First-principles data

Compound & Symmetry & Case & Theory & Remark & Average volume per atom [Å3/atom] & expt. \\
\hline
InGaY2N4 & No. 111 & (100) biaxial strain, ε = +0.75% & SevenNet-0+D3(BJ) (machine-learned potential) & - & 16 & - \\
Sm3Fe2Ge7 & No. 65 & - & PBE & - & 19 & - \\
GaGeSiO6 & P2 & +0.75% biaxial strain in the (010) plane & LDA & - & 16 & - \\
Ta2TiC3 & No. 12 & - & PBEsol & - & 11 & - \\
Mg4SnSiO8 & No. 216 & (001) biaxial strain, ε = +3% & MACE-MPA-0 (machine-learned potential) & - & 11 & - \\
monoclinic Gd2O3 & C2/m & - & rigid-ion Morse (force field) & - & 15 & Gd2O3 (Ia-3): volume = 15.80 Å³/atom (293 K, diffraction) \\
antifluorite Li2Se & - & - & PBE+D4 & - & 17 & volume = 18.05 Å³/atom (diffraction) \\
KLaTi2O6 & No. 25 & - & BLYP & - & 13 & - \\
Si2CGe & No. 115 & -1% axial strain in the [110] direction & r²SCAN & - & 15 & - \\
NbMo3C2N2 & No. 156 & (0001) biaxial strain, ε = +1.2% & PET-MAD-S 1.6 (machine-learned potential) & - & 11 & - \\
AlNi & No. 166 & (0001) biaxial strain, ε = +4.5% & r²SCAN & - & 13 & unstrained AlNi (Pm-3m): volume = 11.96 Å³/atom (diffraction) \\
ZrNbRe2 & No. 12 & - & PBEsol & - & 16 & - \\
TiWO5 & No. 31 & (001) biaxial strain, ε = +0.5% & PBEsol & - & 13 & - \\
Pb3HfZr2O9 & P3m1 & - & SevenNet-l3i5 (machine-learned potential) & - & 15 & - \\
Cu2Sb-type Mn2Sb & - & - & MACE-MPA-0 (machine-learned potential) & not the ground state & 17 & volume = 18.17 Å³/atom (diffraction) \\
SrCaCo2O4 & No. 139 & - & PBE & - & 13 & - \\
KB2C6 & Amm2 & +0.5% uniaxial strain along [010] & PBE & - & 14 & - \\
V6O7F5 & No. 38 & Amm2-ordered, unlike-pair fraction 60% & PET-OMat-S (machine-learned potential) & - & 11 & - \\
SnPbSeTe & No. 31 & - & rev-vdW-DF2 & - & 31 & - \\
Ru3RhCo2Al6 & No. 65 & (001) biaxial strain, ε = -0.8% & r²SCAN & - & 13 & - \\
TiNbRu2 & No. 123 & -1.5% axial strain in the [110] direction & r²SCAN & - & 15 & - \\
SnPbSi6 & No. 160 & (0001) biaxial strain, ε = -1% & PET-MAD-S 1.6 (machine-learned potential) & - & 24 & - \\
HfTa3C4 & Pm-3m & +3% biaxial strain in the (111) plane & r²SCAN & - & 12 & - \\
Zr3Si3N8 & No. 146 & (0001) biaxial strain, ε = -1.2% & r²SCAN & - & 12 & - \\
NbMo2Se4 & No. 12 & +3% axial strain in the [001] direction & PBE & - & 20 & - \\
BaBPF10 & P-62m & - & PBE & - & 16 & - \\
LiFeZr2O6 & No. 38 & - & PBEsol & not the ground state & 14 & - \\
InBC & No. 187 & - & PBE & - & 12 & - \\
CuBiO2 & No. 71 & - & PBEsol & - & 16 & - \\
cubic perovskite BaTiO3 & - & (110) biaxial strain, ε = +0.75% & PBE & - & 13 & unstrained BaTiO3 (Pm-3m): volume = 12.89 Å³/atom (diffraction) \\
HfMoO5 & No. 12 & Cm-ordered, unlike-pair fraction 86% & PBEsol & - & 14 & - \\
Cu2Al2Se3Te & No. 5 & +0.8% axial strain in the [100] direction & PET-OMAD-S (machine-learned potential) & - & 23 & - \\